First-principles data

TiS3 in P21/m was studied in TPSSh, where its calculated max. energy gap near E_F equals 0.855 eV and its calculated HOMO-LUMO energy gap ΔE_HL equals 0.855 eV. Measurements on it find a band gap of 0.9 eV (77 K, photocurrent spectroscopy).

Within HISS, rhombohedral MgBiO3 in R3 is found to have a calculated max. energy gap near E_F of 2.453 eV and a calculated HOMO-LUMO energy gap ΔE_HL of 2.453 eV.

Within HSE06 hybrid DFT, a Cu_i^0 center in monoclinic CdZn6S7 in C2 (28-atom cell) is found to have a calculated max. energy gap near E_F of 2.616 eV and a calculated HOMO-LUMO energy gap ΔE_HL of 0.000 eV.

Sb substituting for Zn in Mg2HgZnS4 in I-42m (1 in 5) was studied in HSE06 hybrid DFT, where its calculated max. energy gap near E_F equals 1.869 eV and its maximum local spin moment equals 0.058 μ_B.

P substituting for O (site 7 of 7) in CsHS2O7 in P-1 (1 in 28) was studied in r2SCAN meta-GGA (remark: doubtful), where its calculated max. energy gap near E_F equals 2.563 eV.

A neutral Sc vacancy in Sc2Ga2GeO8 in C2/m (26-atom cell) was studied in DFT-LDA (remark: doubtful: the moment doesn't fit the electron count, so bands are partly filled on this k-mesh), where its calculated max. energy gap near E_F equals 2.720 eV and its calculated HOMO-LUMO energy gap ΔE_HL equals 0.000 eV.

tetragonal Ca5Se4Te in I4/m was studied in M05-2X, where its calculated max. energy gap near E_F equals 5.265 eV and its calculated HOMO-LUMO energy gap ΔE_HL equals 5.265 eV.

Within optB88-vdW, an Al_Si^0 center in tetragonal AgAlSiTe4 in I-4 (35-atom cell) is found to have a calculated max. energy gap near E_F of 1.405 eV and a calculated HOMO-LUMO energy gap ΔE_HL of 0.000 eV.

Within HISS, a V_Zn^0 center (site 1 of 3) in orthorhombic Mg2Zn3S4Se in Imm2 (30-atom cell) is found to have a calculated max. energy gap near E_F of 2.543 eV, a calculated HOMO-LUMO energy gap ΔE_HL of 0.000 eV, a net spin magnetic moment per cell of 2 μ_B and a maximum local spin moment of 0.425 μ_B.

Within r2SCAN meta-GGA, a Zn_Be^0 center in orthorhombic BeZnSe2 in Pmc21 (32-atom cell) is found to have a calculated max. energy gap near E_F of 2.942 eV and a calculated HOMO-LUMO energy gap ΔE_HL of 2.942 eV.

Bi substituting for Ge (next to 1 Ge and 3 Si) in GeSi2 in Amm2 (1 in 12) was studied in r2SCAN meta-GGA, where its calculated max. energy gap near E_F equals 0.494 eV and its calculated HOMO-LUMO energy gap ΔE_HL equals 0.000 eV.

Within HSE06 hybrid DFT, CuPN2 in I-42d is found to have a calculated max. energy gap near E_F of 3.333 eV and a calculated HOMO-LUMO energy gap ΔE_HL of 3.333 eV.

A Br_S center in tetragonal MgAg2TiS4 in I-4 (1 in 16) was studied in HISS, where its calculated max. energy gap near E_F equals 2.473 eV, its calculated HOMO-LUMO energy gap ΔE_HL equals 2.473 eV, its net spin magnetic moment per cell equals 1 μ_B and its maximum local spin moment equals 0.855 μ_B.

Within vdW-DF2, a Hg_Si^0 center in tetragonal Hg2SiTe4 in I-42m (35-atom cell) is found to have a calculated max. energy gap near E_F of 0.490 eV and a calculated HOMO-LUMO energy gap ΔE_HL of 0.000 eV.

A Si_Sb center (site 2 of 2) in monoclinic Ga2Al3P3Sb2 in Cm (1 in 6) was studied in DFT (PBEsol), where its calculated max. energy gap near E_F equals 0.392 eV and its calculated HOMO-LUMO energy gap ΔE_HL equals 0.000 eV.

Within HSE06 hybrid DFT, a Li_i^0 center in orthorhombic InAl3As4 in I212121 (32-atom cell) is found to have a calculated max. energy gap near E_F of 1.982 eV and a calculated HOMO-LUMO energy gap ΔE_HL of 0.000 eV.

Within HISS, a Cs_Rb center in tetragonal RbLiTe in P4/nmm (1 in 16) is found to have a calculated max. energy gap near E_F of 3.414 eV and a calculated HOMO-LUMO energy gap ΔE_HL of 3.414 eV.

Within N12-SX, a La_Y center in monoclinic YS2 in C2/m (1 in 8) is found to have a calculated max. energy gap near E_F of 2.998 eV and a calculated HOMO-LUMO energy gap ΔE_HL of 2.998 eV.

A neutral Y-on-Al antisite in YAlN2 in P-4m2 (32-atom cell) was studied in DFT (PBEsol), where its calculated max. energy gap near E_F equals 0.869 eV and its calculated HOMO-LUMO energy gap ΔE_HL equals 0.869 eV.

Within r2SCAN meta-GGA, Zr substituting for Bi in Bi6TeO12 in R-3 (1 in 12) (remark: doubtful) is found to have a calculated max. energy gap near E_F of 1.214 eV.

Within r2SCAN meta-GGA, an In_Al^0 center (site 3 of 3) in rhombohedral InAl5As6 in R3 (24-atom cell) is found to have a calculated max. energy gap near E_F of 1.788 eV and a calculated HOMO-LUMO energy gap ΔE_HL of 1.788 eV.

Within r²SCAN-L, a Te_S center (site 3 of 5) in monoclinic MgZn7S5Se3 in Cm (1 in 10) is found to have a calculated max. energy gap near E_F of 1.652 eV and a calculated HOMO-LUMO energy gap ΔE_HL of 1.652 eV.

A neutral Al vacancy (site 4 of 4) in Al6As5Sb in R3 (48-atom cell) was studied in r2SCAN meta-GGA, where its calculated max. energy gap near E_F equals 1.750 eV and its calculated HOMO-LUMO energy gap ΔE_HL equals 0.000 eV.

monoclinic Cd5S3Te2 in Cm was studied in HSE06 hybrid DFT, where its calculated max. energy gap near E_F equals 1.090 eV and its calculated HOMO-LUMO energy gap ΔE_HL equals 1.090 eV. When CdS0.6Te0.4 (alloy) is measured, the optical gap is 1.54 eV (film, direct allowed transition, Tauc plot).

As substituting for S (site 5 of 6) in Zn4S3Te in Cm (1 in 12) was studied in DFT (PBEsol), where its calculated max. energy gap near E_F equals 0.500 eV and its calculated HOMO-LUMO energy gap ΔE_HL equals 0.000 eV.

orthorhombic HfTi3O8 in Immm was studied in CAM-B3LYP, where its calculated max. energy gap near E_F equals 6.696 eV and its calculated HOMO-LUMO energy gap ΔE_HL equals 6.696 eV.

Within HSE06 hybrid DFT, monoclinic YSc2In3N6 in Cm is found to have a calculated max. energy gap near E_F of 2.065 eV and a calculated HOMO-LUMO energy gap ΔE_HL of 2.065 eV.

A neutral O vacancy (site 2 of 5) in Ca2CrPO7 in Cm (33-atom cell) was studied in WC, where its calculated max. energy gap near E_F equals 1.303 eV and its calculated HOMO-LUMO energy gap ΔE_HL equals 0.000 eV.

A Pd_Ge center in tetragonal Zr3GeO8 in I-42m (1 in 4) was studied in DFT (PBEsol), where its calculated max. energy gap near E_F equals 1.387 eV and its calculated HOMO-LUMO energy gap ΔE_HL equals 1.387 eV.

triclinic MgZn7S7Te in P1 was studied in r²SCAN+D3(BJ), where its calculated max. energy gap near E_F equals 1.614 eV and its calculated HOMO-LUMO energy gap ΔE_HL equals 1.614 eV.

Within r2SCAN meta-GGA, a V_F^0 center in trigonal Na2ThF6 in P-31m (27-atom cell) is found to have a calculated max. energy gap near E_F of 5.854 eV and a calculated HOMO-LUMO energy gap ΔE_HL of 0.901 eV.

Within HSE06 hybrid DFT, a V_S^0 center (3-fold site) in orthorhombic Sr2SnS3Se in Ama2 (28-atom cell) is found to have a calculated max. energy gap near E_F of 2.727 eV and a calculated HOMO-LUMO energy gap ΔE_HL of 2.727 eV.